compound, space group, system, measured, functional, remark, result
trigonal ordered In0.5Ga0.5N, P3m1, -, "In0.5Ga0.5N (alloy, wurtzite, P63mc): band gap = 1.75 eV (film, 295 K, optical absorption)", r2SCAN, -, calculated direct band gap 0.658 eV
orthorhombic Eu2Ru6SmSn5, Immm, -, -, PBE+U, -, length of lattice vector a 4.589 Å; cell parameter along the b axis 9.918 Å; lattice parameter c 13.07 Å
monoclinic AsGa6P4Sb, Cm, -, -, SevenNet-0 (machine-learned potential), -, E_form -0.3 eV atom⁻¹
trigonal ordered Hf0.5Zr0.5S2, P-3m1, -0.8% axial strain in the [1-100] direction, -, GLLB-SC, -, calculated VBM–CBM gap 1.6 eV
rhombohedral FeO3Zr, R-3, -, -, PBE+U, -, cell volume per atom 12 Å3/atom
body-centered cubic niobium, -, -, -, PBE, -, density of states within about 0.2 eV of the Fermi energy 1.537 states/eV per atom; average Fermi velocity 5.578 10⁵ m/s
IPW, -, 2D form, -, WC, -, calculated VBM–CBM gap 0.0 eV
trigonal CdHgSeTe, P3m1, -, -, PET-OMAD-S (machine-learned potential), without LO-TO splitting, highest optical phonon frequency at Γ 172 cm-1
monoclinic CrF7Hf, P2_1, -, -, PBE+U, -, length of lattice vector a 5.453 Å; cell parameter along the b axis 5.353 Å; lattice parameter c 9.205 Å; cell angle beta (conventional cell) 97.40 deg
tetragonal MoN2Ru2Zr, P4mm, pressurized to 4 GPa, -, PBE, -, density of states within about 0.2 eV of the Fermi energy 0.768 states/eV per atom
trigonal I6Pb2Sn, P3m1, "+4.5% equibiaxial strain in (0001), other strain components zero", -, PBE0@PBE, -, calculated direct band gap 3.442 eV
w-boron nitride, P6_3mc, "biaxial ε∥ = +1.6%, (11-20) plane", "unstrained BN (h-BN, P63/mmc): band gap = 6.1 eV", GW (G0W0 from PBE), -, calculated VBM–CBM gap 6.6 eV
Ti2CN, R-3m, -, -, LDA, -, density of states within about 0.2 eV of the Fermi energy 0.339 states/eV per atom; average Fermi velocity 5.857 10⁵ m/s
orthorhombic PZT 50/50, Amm2, -, -, LDA, -, average electron effective mass 0.31 m_0
monoclinic ordered Sn0.5Si0.5O2, P2, -3% axial strain in the [010] direction, -, PBEsol, -, longest Si–neighbour distance in the first coordination sphere 1.648 Å; mean lateral strain ε_lat 0.596 %
monoclinic As2Nb3P2Ta, Cm, -, -, TPSS, doubtful: it includes the strain energy of another functional's geometry, E_form -0.8 eV atom⁻¹